First-principles data

| crystal | space group | system | theory | remark | heat of formation [eV atom⁻¹] | experimental value |
|---|---|---|---|---|---|---|
| LiVS2 | C2/m | - | MACE-MPA-0 (machine-learned potential) | - | -1.1 | - |
| cubic barium titanate | Pm-3m, no. 221 | - | SCAN | - | -3.4 | BaTiO3 (tetragonal, P4mm): formation enthalpy = -1641 kJ/mol |
| Sc<sub>5</sub>N<sub>4</sub>P | R-3m, no. 166 | - | PBE | - | -1.7 | - |
| MoSnSe<sub>4</sub> | P2/m, no. 10 | - | MACE-MPA-0 (machine-learned potential) | doubtful: it includes the strain energy of another functional's geometry | -0.3 | - |
| CdZn3O4 | I-42m | - | TPSS | - | -1.3 | - |
| Ti<sub>3</sub>SSe<sub>5</sub> | P3m1, no. 156 | - | LDA | doubtful: it includes the strain energy of another functional's geometry | -1.2 | - |
| YNbO<sub>4</sub> (yttrium niobate) | P2/c, no. 13 | started as Pc | PBE | doubtful: it includes the strain energy of another functional's geometry | -3.2 | - |
| In3AlGaN2As3 | Cm | - | PBE | - | -0.1 | - |
| TaHfC<sub>2</sub> | Cm, no. 8 | - | LDA | doubtful: it includes the strain energy of another functional's geometry | -0.9 | - |
| CuSbS<sub>2</sub> (copper antimony disulfide) | Pnma, no. 62 | - | optB88-vdW | doubtful: it includes the strain energy of another functional's geometry | -0.4 | formation enthalpy = -126.9 kJ/mol (powder, 298 K, EMF with a Cu+ solid electrolyte) |
| Rh<sub>4</sub>FeBa<sub>8</sub> | Pm-3m, no. 221 | - | PBE | - | 0.1 | - |
| SrAl2SnO6 | R32 | - | PBEsol | - | -2.5 | - |
| PtPdS<sub>2</sub> | R3m, no. 160 | - | rev-vdW-DF2 | - | -0.3 | - |
| SnSiWO<sub>6</sub> | R3, no. 146 | - | MS2 | doubtful: it includes the strain energy of another functional's geometry | -2.0 | - |
| TiSnS<sub>4</sub> | P-4m2, no. 115 | - | PBEsol | - | -0.6 | - |
| BiGaInBr | P6<sub>3</sub>mc, no. 186 | - | vdW-DF-cx | - | -0.3 | - |
| TaHfO<sub>4</sub> | P2<sub>1</sub>/c, no. 14 | - | PBE | - | -3.0 | - |
| Zn<sub>5</sub>CdS<sub>5</sub>Se | P3m1, no. 156 | - | MACE-MPA-0 (machine-learned potential) | - | -0.8 | - |
| SnMgO<sub>2</sub> | P4mm, no. 99 | - | MS2 | doubtful: it includes the strain energy of another functional's geometry | -1.9 | - |
| InSc<sub>5</sub>N<sub>6</sub> | C2/m, no. 12 | - | PET-OMAD-S (machine-learned potential) | - | -1.7 | - |
| PbZrSi<sub>2</sub>Ge<sub>4</sub> | Pm, no. 6 | - | PBE | - | 0.1 | - |
| pyrite copper disulfide | - | started as Pbca | PBE+D3(BJ) | - | -0.2 | - |
| GePbCSn | R3m, no. 160 | - | PBEsol | - | 0.8 | - |
| MgSn2ZnO4 | P4/nmm | - | optB86b-vdW | doubtful: it includes the strain energy of another functional's geometry | -1.7 | - |
| MoSnCdO<sub>6</sub> | P312, no. 149 | - | LAK | - | -1.9 | - |
| InSc<sub>2</sub>YN<sub>4</sub> | I4/mmm, no. 139 | - | LDA | doubtful: it includes the strain energy of another functional's geometry | -1.6 | - |
| AuCoNbY | Amm2, no. 38 | - | PBEsol | - | -0.2 | - |
| Zn2Si2Se3Te3 | Cm | - | LDA | - | -0.1 | - |
| WMoS4 | P-3m1 | - | PET-OMAD-S (machine-learned potential) | doubtful: it includes the strain energy of another functional's geometry | -0.9 | - |
| AlGaAg<sub>2</sub>S<sub>4</sub> | I-4, no. 82 | - | MACE-MPA-0 (machine-learned potential) | - | -0.6 | - |
| Hf<sub>2</sub>Si<sub>3</sub>C<sub>5</sub> | R3m, no. 160 | - | r2SCAN | doubtful: it includes the strain energy of another functional's geometry | 0.4 | - |
| Ti<sub>4</sub>ZrHf<sub>3</sub>Si<sub>8</sub> | Pm, no. 6 | - | WC | doubtful: it includes the strain energy of another functional's geometry | -0.9 | - |